Formula & Space group & Case & experiment & Method & Result \\
\hline
SrCuSeF & P4/nmm & (100) slab, 6.0 Å film & SrCuSeF (P4/nmm): band gap = 2.8 eV (film, UV-vis-NIR optical transmission) & N12-SX & theoretical band gap 1.67 eV \\
In2AsSb & Pm & - & - & r²SCAN & theoretical E$_{gap}$ (HOMO-LUMO) 0.000 eV \\